KTlH₂Cl₄ [I422] by r²SCAN+SOC -> calculated VBM–CBM gap 3.9 eV
SnSi₄Ge₂C₃ [Cm] by HISS (remark: doubtful) -> calculated VBM–CBM gap 0.3 eV
ilmenite-type nickel titanate, -1% strain applied along the [0001] axis by SCAN+rVV10 (remark: not the ground state) -> calculated VBM–CBM gap 2.3 eV
K₂CdBr₂Cl₂ [C2/m], -1.5% (001) biaxial strain by DFT (PBEsol) -> calculated VBM–CBM gap 3.2 eV
Ag₂Au₂SnSb [P4mm] by HISS -> calculated VBM–CBM gap 0.0 eV
Mg3ZnSi2O8 [Cm], +1% uniaxial strain along [001] by RS-DDH -> calculated VBM–CBM gap 6.9 eV
K₂ThBr₆ [P3̄1m] by RS-DDH -> calculated VBM–CBM gap 7.2 eV
Cu₃NbS₂Te₂ [Cmm2] by DFT-LDA -> calculated VBM–CBM gap 1.0 eV
4H-silicon carbide, +3% (101̄0) biaxial strain, out-of-plane dimension fixed by hybrid DFT (HSE06) -> calculated VBM–CBM gap 2.8 eV [measured: unstrained SiC (4H, P63mc): band gap 3.2 eV (scanning tunnelling spectroscopy)]
Ga₂PbBr₆ [R3], -4.5% (0001) biaxial strain, out-of-plane dimension fixed by HSE06+D3 -> calculated VBM–CBM gap 3.6 eV
wurtzite zinc telluride, +1% (112̄0) biaxial strain by hybrid DFT (HSE06) -> calculated VBM–CBM gap 2.0 eV [measured: ZnTe (P63mc): band gap 2.3 eV (nanostructure, micro-photoluminescence of single nanowires at room temperature)]
MgGa2SiO6 [R3] by AM05 -> calculated VBM–CBM gap 3.8 eV